DFT results

formula; space group; theory; result; observed
BaLaRu₂O₆; Cmmm; r2SCAN meta-GGA; volume 13 Å³ per atom; -
La₈Ir₃Si₃; R3; DFT (PBE); formation energy -0.6 eV per atom; -
Rb₂NaOsO₆; Imm2; r2SCAN meta-GGA; "calculated density 5.18 g/cm3; energy above the lowest-energy combination of other phases -4 meV per atom; cohesive energy 4.19 eV per atom"; -
HfMn2; Fd-3m; DFT (PBE); formation energy -0.2 eV per atom; HfMn2 (P63/mmc): formation enthalpy -60.9 kJ/mol (powder, high-temperature direct synthesis calorimetry)
Hf₄OsIrGe₂; Amm2; r2SCAN meta-GGA; volume 18 Å³ per atom; -
Ca₂MnNiSi₂; P4/nmm; r2SCAN meta-GGA; formation energy -0.5 eV per atom; -
Ba₉Sr₁₁O₂₀; P4/mmm; r2SCAN meta-GGA; "calculated density 5.46 g/cm3; energy above the lowest-energy combination of other phases 27 meV per atom; cohesive energy 5.22 eV per atom"; -
CaPtAu2Si; P4/nmm; r2SCAN meta-GGA; "calculated density 10.94 g/cm3; cohesive energy 4.53 eV per atom; DOS(EF) 0.19 per eV per atom"; -